DFT results

* AgAlS2 in No. 84: DFT (r2SCAN) (remark: without LO-TO splitting) highest phonon wavenumber at q = 0 (without LO–TO splitting) 516 cm-1
* MgNiCuSn in F-43m: rev-vdW-DF2 (remark: without LO-TO splitting) highest phonon wavenumber at q = 0 (without LO–TO splitting) 257 cm-1
* MoSi2-type AlAu2 in I4/mmm: PET-OMAD-S (machine-learned potential) (remark: without LO-TO splitting) highest phonon wavenumber at q = 0 (without LO–TO splitting) 194 cm-1
* ordered Sn0.5Ge0.5O2 in No. 47, +1.5% axial strain in the [100] direction: DFT-PBEsol (remark: without LO-TO splitting) highest phonon wavenumber at q = 0 (without LO–TO splitting) 828 cm-1
* SiF4 in No. 217, external pressure of 4 GPa: PET-MAD-S 1.6+D3(BJ) (machine-learned potential) (remark: without LO-TO splitting) highest phonon wavenumber at q = 0 (without LO–TO splitting) 972 cm-1
* PtO2F2 in No. 2: rVV10 (remark: without LO-TO splitting) highest phonon wavenumber at q = 0 (without LO–TO splitting) 982 cm-1
* PbSnS2 in No. 38: rVV10 (remark: without LO-TO splitting) highest phonon wavenumber at q = 0 (without LO–TO splitting) 239 cm-1
* SrLa2S2H4 in No. 139: hybrid DFT (HSE06) (remark: without LO-TO splitting) highest phonon wavenumber at q = 0 (without LO–TO splitting) 1059 cm-1
* Ti2Mn2Ru in No. 166: MACE-MPA-0 (machine-learned potential) (remark: doubtful: it relaxed to a cell whose proportions differ from the given one's by over 8%; without LO-TO splitting) highest phonon wavenumber at q = 0 (without LO–TO splitting) 306 cm-1
* TiAu4 in No. 87, (110) in-plane biaxial strain of +1.6%: EAM (force field) (remark: without LO-TO splitting) highest phonon wavenumber at q = 0 (without LO–TO splitting) 191 cm-1
* Nb6RhAu in No. 200: SevenNet-l3i5 (machine-learned potential) (remark: without LO-TO splitting) highest phonon wavenumber at q = 0 (without LO–TO splitting) 244 cm-1
* ordered Cd0.2Zn0.8Se in No. 160: Stillinger-Weber (force field) (remark: without LO-TO splitting) highest phonon wavenumber at q = 0 (without LO–TO splitting) 331 cm-1
* ordered BiSeI0.5Br0.5 in No. 6, +1.6% axial strain in the [001] direction: DFT (LDA) (remark: without LO-TO splitting) highest phonon wavenumber at q = 0 (without LO–TO splitting) 179 cm-1
* TaW3 in P4/mmm: hybrid DFT (HSE06) (remark: without LO-TO splitting) highest phonon wavenumber at q = 0 (without LO–TO splitting) 223 cm-1
* TiPdAu in I4mm: DFT (r2SCAN) (remark: without LO-TO splitting) highest phonon wavenumber at q = 0 (without LO–TO splitting) 214 cm-1
* AgZrZnSn in No. 47: PET-MAD-S 1.6 (machine-learned potential) (remark: without LO-TO splitting) highest phonon wavenumber at q = 0 (without LO–TO splitting) 226 cm-1
* BiYF6 in No. 225: DFT-PBEsol (remark: without LO-TO splitting) highest phonon wavenumber at q = 0 (without LO–TO splitting) 565 cm-1
* Ta2NbWRu2 in No. 65, +3% axial strain in the [001] direction: PET-OMAD-S (machine-learned potential) (remark: without LO-TO splitting) highest phonon wavenumber at q = 0 (without LO–TO splitting) 226 cm-1
* ordered AlP0.25As0.5Sb0.25 in No. 25: PET-MAD-S 1.6 (machine-learned potential) (remark: without LO-TO splitting) highest phonon wavenumber at q = 0 (without LO–TO splitting) 408 cm-1
* ZnAl2SiP4 in No. 121, in the unit cell of ZnGa2SiP4: DFT (r2SCAN) (remark: without LO-TO splitting) highest phonon wavenumber at q = 0 (without LO–TO splitting) 482 cm-1
* RhAu in No. 141: DFT-PBEsol (remark: without LO-TO splitting) highest phonon wavenumber at q = 0 (without LO–TO splitting) 199 cm-1
* ZrTiAg in I4mm, +1% uniaxial strain along [100]: PET-OMat-S (machine-learned potential) (remark: without LO-TO splitting) highest phonon wavenumber at q = 0 (without LO–TO splitting) 248 cm-1
* In3Ga in Pm-3m: optPBE-vdW (remark: without LO-TO splitting) highest phonon wavenumber at q = 0 (without LO–TO splitting) 104 cm-1
* ordered GeSe0.5Te0.5 in No. 160, +3% uniaxial deformation along [1-100], cell otherwise fixed: rVV10 (remark: without LO-TO splitting) highest phonon wavenumber at q = 0 (without LO–TO splitting) 192 cm-1
* NiAs-type SnCu, (10-10) in-plane biaxial strain of +1.2%: DFT-PBEsol (remark: without LO-TO splitting) highest phonon wavenumber at q = 0 (without LO–TO splitting) 221 cm-1
* ZnGePAs in No. 160: PET-OMat-S (machine-learned potential) (remark: without LO-TO splitting) highest phonon wavenumber at q = 0 (without LO–TO splitting) 356 cm-1
* delafossite CuInO2, [11-20]–[1-100] shear strain: +3.6%: DFT-PBEsol (remark: without LO-TO splitting) highest phonon wavenumber at q = 0 (without LO–TO splitting) 656 cm-1; vs experimental value: unstrained CuInO2 (3-layer polytype, R-3m): highest zone-centre phonon = 678 cm⁻¹ (powder, Raman)
* SrBe2P2 in No. 164: DFT-PBEsol (remark: without LO-TO splitting) highest phonon wavenumber at q = 0 (without LO–TO splitting) 520 cm-1
* TbRu2B2 in I4/mmm: hybrid DFT (HSE06) (remark: without LO-TO splitting) highest phonon wavenumber at q = 0 (without LO–TO splitting) 585 cm-1
* Ca2Pd3Si in No. 166, (11-20) in-plane biaxial strain of +2%: DFT-PBEsol (remark: without LO-TO splitting) highest phonon wavenumber at q = 0 (without LO–TO splitting) 261 cm-1
* MgRhCuSn in No. 216: HSE03 (remark: without LO-TO splitting) highest phonon wavenumber at q = 0 (without LO–TO splitting) 261 cm-1
* Na3CdF6 in No. 146: hybrid DFT (HSE06) (remark: without LO-TO splitting) highest phonon wavenumber at q = 0 (without LO–TO splitting) 391 cm-1